Calculated properties

r2SCAN gives Ag$_{4}$AlLa$_{5}$ (space group P4/mmm, tetragonal) a calculated E$_{g}$ of 0.0 eV.

DD-r²SCANH gives C$_{4}$H$_{10}$N$_{2}$O$_{4}$ (space group P2$_{1}$2$_{1}$2$_{1}$, orthorhombic) (4 GPa) a calculated E$_{g}$ of 8.8 eV. Measurements on C4H10N2O4 (P212121) at ambient pressure find an optical gap of 5.1 eV (single crystal, UV-vis absorbance and diffuse reflectance edge).

HSE06+D3 predicts that Al$_{2}$GaS$_{3}$ (space group C2/m, monoclinic) has a calculated E$_{g}$ of 2.6 eV.

r2SCAN gives SrIr2O6 (space group P-31m) (+1.5% uniaxial strain along [0001]) a calculated E$_{g}$ of 0.0 eV.